Simulation summary

## W3MoSSe7 (P3m1), neutral Se monovacancy (V_Se) (site 5 of 7), 36-site supercell
HSE06@PBE results
calculated widest gap near the Fermi level: 0.739 eV
calculated gap between filled and empty levels: 0.739 eV

## sphalerite-type cadmium telluride, neutral H interstitial defect (H_i), 32-site supercell
GGA-PBE results
largest shift of a host atom: 0.626 Å

## NaBiSSe (Pmn21), (100) surface, 6.3 Å film
GGA-PBE results
mean distance to the nearest neighbour: 2.730 Å
distance between the film's outermost nuclei: 5.980 Å
shortest distance between two atoms: 2.653 Å

## tungsten phosphide (WP) (P-6m2)
GGA-PBEsol results
volume: 14.2 Å³/atom
observed: WP (Pnma): volume 14.39 Å³/atom (diffraction)